barium hydride in Pnma was studied in MACE-MPA-0+D3(BJ) (machine-learned potential), where its atomic volume equals 17.6 Å³ per atom. In experiments on it, the volume is 18.54 Å³/atom (diffraction). Within GGA-PBE, ScTiC2 in R-3m (-2% uniaxial strain along [0001]) is found to have an atomic volume of 11.3 Å³ per atom. Within r²SCAN, barium lanthanum indate in I4mm is found to have an atomic volume of 16.1 Å³ per atom. Within RPBE, rock-salt hafnium nitride in Fm-3m is found to have an atomic volume of 12.0 Å³ per atom. Experiment gives HfN (Fm-3m) a volume of 11.53 Å³/atom (diffraction). Within PET-OMAD-S+D3(BJ) (machine-learned potential), W4S3Se4Te in Cm (+1.6% uniaxial strain along [010]) is found to have an atomic volume of 18.8 Å³ per atom. LaPd2Sb2 in P4/nmm (+1% biaxial strain in the (100) plane) was studied in MACE-MPA-0 (machine-learned potential), where its atomic volume equals 23.4 Å³ per atom. half-Heusler LuPtSb was studied in DFT-LDA, where its atomic volume equals 21.7 Å³ per atom. Within GGA-PBEsol, IrNi3Ge2Si2 in Pm (+1% biaxial strain in the (001) plane) is found to have an atomic volume of 13.2 Å³ per atom. Within GGA-PBEsol, murashkoite (iron monophosphide) (under biaxial strain of +2% in the (001) plane) (remark: not the ground state) is found to have an atomic volume of 11.2 Å³ per atom. As measured, unstrained FeP (Pnma) has a volume of 11.80 Å³/atom (diffraction). CrFeB<sub>4</sub> in P-6m2 (under uniaxial strain of +2% in the [1-100] direction) was studied in GGA-PBEsol, where its atomic volume equals 7.8 Å³ per atom. SrRuO3 in I4/mcm was studied in GGA-PBE, where its atomic volume equals 12.4 Å³ per atom. Experiment gives SrRuO3 (Pnma) a volume of 12.08 Å³/atom (diffraction). Within MACE-MPA-0 (machine-learned potential), Zn3PBi in Pmm2 is found to have an atomic volume of 22.7 Å³ per atom. Within MACE-MPA-0 (machine-learned potential), L12 Ni3Fe in Pm-3m (+0.5% uniaxial strain along [001]) is found to have an atomic volume of 11.2 Å³ per atom. In the lab, unstrained Ni3Fe (Pm-3m) shows a volume of 11.14 Å³/atom (diffraction). Within MACE-MPA-0 (machine-learned potential), Mg<sub>2</sub>PbSbBr<sub>3</sub> in P4/mmm (at p = 2 GPa) is found to have an atomic volume of 29.5 Å³ per atom. Within r²SCAN, TaMo<sub>2</sub>CrN<sub>4</sub> in P3m1 (remark: doubtful) is found to have an atomic volume of 9.8 Å³ per atom. Within MACE-MPA-0 (machine-learned potential), TiWO<sub>5</sub> in Amm2 (under biaxial strain of +3% in the (010) plane) is found to have an atomic volume of 14.2 Å³ per atom. Within rigid-ion Morse (force field), tetragonal calcium titanate in I4/mcm (under uniaxial strain of +2.25% in the [100] direction) is found to have an atomic volume of 11.4 Å³ per atom. Measurements on unstrained CaTiO3 (I4/mcm) find a volume of 11.76 Å³/atom (298 K, diffraction). cotunnite (lead(II) chloride) in Pnma (under biaxial strain of +1.5% in the (001) plane) was studied in PET-OMat-S (machine-learned potential), where its atomic volume equals 28.6 Å³ per atom. As measured, unstrained PbCl2 (Pnma) has a volume of 25.91 Å³/atom (diffraction). niobium in Fm-3m was studied in GGA-PBE, where its atomic volume equals 18.7 Å³ per atom. Measurements on Nb (Im-3m) find a volume of 17.98 Å³/atom (diffraction). Within GGA-PBEsol, BaSr<sub>2</sub>TiCrO<sub>8</sub> in R3m is found to have an atomic volume of 14.8 Å³ per atom. Eu<sub>2</sub>RuGe<sub>3</sub> in P6<sub>3</sub>/mmc was studied in PBE+U, where its atomic volume equals 23.2 Å³ per atom. MgCdZn2Si2O8 in C2 (-0.5% biaxial strain in the (010) plane) was studied in MACE-MPA-0 (machine-learned potential), where its atomic volume equals 12.5 Å³ per atom. Within r²SCAN, Ti<sub>3</sub>MoAl<sub>8</sub> in Imm2 (under biaxial strain of +3% in the (001) plane) is found to have an atomic volume of 16.0 Å³ per atom. Within GGA-PBEsol, zinc-blende InP in F-43m (-2% uniaxial strain along [111]) is found to have an atomic volume of 25.1 Å³ per atom. As measured, unstrained InP (F-43m) has a volume of 25.27 Å³/atom (diffraction). Li2AuSn in F-43m (at 4.5 GPa) was studied in PBEsol+D3(BJ), where its atomic volume equals 15.1 Å³ per atom. Measurements on Li2AuSn (F-43m) at ambient pressure find a volume of 16.68 Å³/atom (diffraction). Within GGA-PBE, TaMo in Cmmm is found to have an atomic volume of 16.9 Å³ per atom. Within GGA-PBE, AuCu9Sn2 in P3m1 is found to have an atomic volume of 15.3 Å³ per atom. BaPbTi2O6 in Pmm2 was studied in AM05 (remark: doubtful: it relaxed to a cell whose proportions differ from the given one's by over 8%), where its atomic volume equals 12.9 Å³ per atom. LiLaSn<sub>2</sub>O<sub>6</sub> in I-42m was studied in GGA-PBEsol, where its atomic volume equals 12.6 Å³ per atom. Within SevenNet-0 (machine-learned potential), face-centered cubic iridium (under biaxial strain of +0.75% in the (111) plane) is found to have an atomic volume of 14.7 Å³ per atom. Experiment gives unstrained Ir (Fm-3m) a volume of 14.15 Å³/atom (diffraction). HfNb<sub>3</sub>O<sub>8</sub> in Immm (under biaxial strain of +1.2% in the (010) plane) was studied in GGA-PBE, where its atomic volume equals 12.4 Å³ per atom. BST50 in P4/mmm was studied in DFT-LDA, where its atomic volume equals 11.9 Å³ per atom.